Neutral Hᵢ in La₄Ge₃ (I4̄3d, #220) (28-atom simulation cell) was studied in r2SCAN (remark: doubtful), where its density of states within about 0.4 eV of the Fermi level equals 0.503 states/eV per atom.

A neutral C vacancy (site 6 of 6) in TiSi4TaC6 (P3m1) (48-atom cell) was studied in PBEsol, where its density of states within about 0.4 eV of the Fermi level equals 0.183 states/eV per atom.

Neutral Va_Zn in TaFe₄Zn (F4̄3m, #216) (24-atom simulation cell) was studied in PBEsol, where its density of states within about 0.4 eV of the Fermi level equals 0.793 states/eV per atom, its spin polarisation near the Fermi level equals -2.71 %, its net spin moment of the cell equals 21.68 μB and its largest spin moment on one atom equals 1.582 μB.

Within optB86b-vdW, Co₂Al₅ (P6₃/mmc, #194) is found to have a density of states within about 0.4 eV of the Fermi level of 0.281 states/eV per atom.

Ir was studied in HSEsol, where its density of states within about 0.4 eV of the Fermi level equals 0.637 states/eV per atom.

Within EV93, Sb_S (site 1 of 4) in SnMoS₂Se₂ (P1, #1) (on 1 of 12 sublattice sites) is found to have a density of states within about 0.4 eV of the Fermi level of 0.326 states/eV per atom.

Sn_Al (12-fold site) in Ir₅Al₆ (C2/m, #12) (on 1 of 18 sublattice sites) was studied in r²SCAN+SOC, where its density of states within about 0.4 eV of the Fermi level equals 0.247 states/eV per atom.

Mn₃Co₅ (Pmm2, #25) was studied in rev-vdW-DF2 (remark: doubtful), where its density of states within about 0.4 eV of the Fermi level equals 1.282 states/eV per atom, its spin polarisation near the Fermi level equals -2.32 % and its largest spin moment on one atom equals 1.432 μB.

Within PBEsol, Ba4Ru3O10 (Cmce) is found to have a density of states within about 0.4 eV of the Fermi level of 0.555 states/eV per atom, a spin polarisation near the Fermi level of -3.73 % and a largest spin moment on one atom of 0.493 μB. In the lab, it shows an ordered moment of 1 μB (for Ru, roughly, the largest, on the Ru at the trimers' ends).

Within SOGGA, Sn substituting for In in Ca8PtIn2 (P-1) (1 in 6) is found to have a density of states within about 0.4 eV of the Fermi level of 0.713 states/eV per atom.

Ta₅Ru₇ (P3̄m1, #164) was studied in MS0, where its density of states within about 0.4 eV of the Fermi level equals 1.036 states/eV per atom.

Within HISS, Sc₃C₂ (R3̄c, #167) is found to have a density of states within about 0.4 eV of the Fermi level of 0.533 states/eV per atom.

Within HSE06, Sn_Al in Cu₃AlTe₄ (P4̄3m, #215) (on 1 of 4 sublattice sites) is found to have a density of states within about 0.4 eV of the Fermi level of 0.430 states/eV per atom.

Neutral Sb_Cu (site 1 of 2) in Pd₅Cu₂Sb (Fmmm, #69) (32-atom simulation cell) was studied in OFR2, where its density of states within about 0.4 eV of the Fermi level equals 0.496 states/eV per atom.

Ru_Fe in ScFeCo₂Sb₂ (Pmn2₁, #31) (on 1 of 4 sublattice sites) was studied in PBEsol, where its density of states within about 0.4 eV of the Fermi level equals 0.524 states/eV per atom, its spin polarisation near the Fermi level equals 24.13 %, its net spin moment of the cell equals 11.76 μB and its largest spin moment on one atom equals 2.860 μB.

Y₄Ni₃RuGa (Cm, #8) was studied in mBEEF, where its density of states within about 0.4 eV of the Fermi level equals 0.707 states/eV per atom.

Neutral Va_Y (20-fold site) in Y₃Ir₇Ni₂ (C2/m, #12) (36-atom simulation cell) was studied in r²SCAN+SOC, where its density of states within about 0.4 eV of the Fermi level equals 0.864 states/eV per atom.

Within rVV10, a neutral Si-on-Ni antisite (site 3 of 3) in Ca2Ni4InSi3 (P-4m2) (30-atom cell) is found to have a density of states within about 0.4 eV of the Fermi level of 0.532 states/eV per atom.

Within HSE03, neutral Se_Te in TaWSe₃Te (Imm2, #44) (24-atom simulation cell) is found to have a density of states within about 0.4 eV of the Fermi level of 0.354 states/eV per atom.

Zr₄AsSeS₄ (Cm, #8) was studied in r²SCAN+D3(BJ)-ATM, where its density of states within about 0.4 eV of the Fermi level equals 0.411 states/eV per atom.

SrLaAg₂Ge₂ (P3̄m1, #164) was studied in r²SCAN+SOC, where its density of states within about 0.4 eV of the Fermi level equals 0.580 states/eV per atom.

Neutral Nb_V in Ta₄Nb₃V (P4/mmm, #123) (32-atom simulation cell) was studied in v2-sregTM, where its density of states within about 0.4 eV of the Fermi level equals 1.410 states/eV per atom.

Within PBEsol, neutral Va_Mg in Mg₂VRh₅B₂ (P4/mbm, #127) (40-atom simulation cell) is found to have a density of states within about 0.4 eV of the Fermi level of 0.410 states/eV per atom, a net spin moment of the cell of 0.000 μB and a largest spin moment on one atom of 0.000 μB.

Within PBEsol, neutral Va_Mn in Mg₂MnRh₃ (P4/mmm, #123) (24-atom simulation cell) is found to have a density of states within about 0.4 eV of the Fermi level of 0.795 states/eV per atom, a spin polarisation near the Fermi level of 9.64 %, a net spin moment of the cell of 2.962 μB and a largest spin moment on one atom of 3.268 μB.